Calculated properties

DFT-PBE predicts that Hf2Zr2NbN5 (space group I4/mmm) has an enthalpy of formation of -1.61 eV per atom.
PET-OMat-S+D3(BJ) (machine-learned potential) gives alpha-trisilicon tetranitride an enthalpy of formation of -1.28 eV per atom. Experimentally, it has a formation enthalpy of -828.7 kJ/mol (powder, 298.15 K, fluorine combustion calorimetry).
DFT-r2SCAN predicts that Ru5Ir (space group R32) has an enthalpy of formation of -0.04 eV per atom.
SevenNet-l3i5 (machine-learned potential) predicts that lutetium orthoaluminate (LuAlO3) (space group P63/mmc) has an enthalpy of formation of -3.33 eV per atom.
PET-OMat-S (machine-learned potential) gives Ti4Si3Ge (space group P2/m) an enthalpy of formation of -0.52 eV per atom.
DFT-r2SCAN predicts that AuCu5Sn6 (space group P-3m1) has an enthalpy of formation of -0.02 eV per atom.
MACE-MPA-0 (machine-learned potential) predicts that Sc2AlN3 (space group C2/c) has an enthalpy of formation of -1.63 eV per atom.
SevenNet-l3i5 (machine-learned potential) gives Li6NbAsO8 (space group P2) an enthalpy of formation of -2.07 eV per atom.
PBE+U gives Eu5PbGe5 (space group P-6m2) an enthalpy of formation of -0.43 eV per atom.
DFT (LDA) gives RhCu3Al8 (space group C2) an enthalpy of formation of -0.32 eV per atom.
DFT-PBE predicts that IrPdNi2Ge4 (space group Pm) (remark: doubtful: it includes the strain energy of another functional's geometry) has an enthalpy of formation of -0.32 eV per atom.
SCAN gives GeBiSbTe4 (space group R3m) (remark: doubtful: it includes the strain energy of another functional's geometry) an enthalpy of formation of -0.09 eV per atom.
DFT-r2SCAN gives Ca3ZnO4 (space group Pm-3m) (remark: doubtful: it includes the strain energy of another functional's geometry) an enthalpy of formation of -2.69 eV per atom.
DFT-PBE gives Pb2HfRuO6 (space group Fm-3m) (remark: doubtful: it includes the strain energy of another functional's geometry) an enthalpy of formation of -1.76 eV per atom.
PET-OMAD-S (machine-learned potential) predicts that B3NAs2 (space group P3m1) has an enthalpy of formation of 0.13 eV per atom.
DFT-PBE predicts that FeNiGe (space group P63/mmc) (remark: not the ground state; doubtful: it includes the strain energy of another functional's geometry) has an enthalpy of formation of -0.13 eV per atom.
optB86b-vdW gives InB2Sb3 (space group P-6m2) (remark: doubtful: it includes the strain energy of another functional's geometry) an enthalpy of formation of 0.59 eV per atom.
PET-OMAD-S (machine-learned potential) gives GeMoCSn (space group Pmm2) an enthalpy of formation of 0.66 eV per atom.
DFT (LDA) predicts that lead monoselenide (PbSe) (space group Cmcm) has an enthalpy of formation of -0.54 eV per atom. Experimentally, PbSe (Fm-3m) has a formation enthalpy of -102.9 kJ/mol (298 K).
r2SCAN+D3(BJ) predicts that MnC2O6 (space group P21/c) (spins ferromagnetic) has an enthalpy of formation of -1.47 eV per atom.
DFT-PBEsol predicts that Ti2AlCu (space group P4mm) has an enthalpy of formation of -0.24 eV per atom.
DFT-r2SCAN gives In2AlAs3 (space group C2221) (remark: doubtful: it includes the strain energy of another functional's geometry) an enthalpy of formation of -0.47 eV per atom.
PET-OMat-S (machine-learned potential) gives MgCd2ZnSe4 (space group Cm) an enthalpy of formation of -0.79 eV per atom.
PET-OMat-S (machine-learned potential) predicts that SrHfZn6Ge3 (space group P-6) has an enthalpy of formation of -0.22 eV per atom.
PET-OMat-S (machine-learned potential) gives Ca2MgPdCd (space group Imm2) an enthalpy of formation of -0.45 eV per atom.
PBE+D3(BJ) gives Mg2SnSe3 (space group Immm) an enthalpy of formation of -0.94 eV per atom.
DFT-PBE gives Li2MnO2 (space group P-3m1) (remark: doubtful: it includes the strain energy of another functional's geometry) an enthalpy of formation of -1.61 eV per atom.
PET-OMat-S (machine-learned potential) gives TiC (space group R3m) an enthalpy of formation of -0.01 eV per atom. When TiC (Fm-3m) is measured, the formation enthalpy is -186 kJ/mol (298 K, calorimetry).
DFT-PBEsol predicts that zinc orthogermanate (Zn2GeO4) (space group I-42d) has an enthalpy of formation of -1.62 eV per atom.
DFT-PBEsol gives Ti2NiZn (space group P4/mmm) an enthalpy of formation of -0.27 eV per atom.
LAK gives YAs3O8 (space group Cm) (remark: doubtful: it includes the strain energy of another functional's geometry) an enthalpy of formation of -1.71 eV per atom.
r2SCAN+rVV10 predicts that FeCoB2 (space group Pmn21) (remark: doubtful: it includes the strain energy of another functional's geometry) has an enthalpy of formation of -0.26 eV per atom.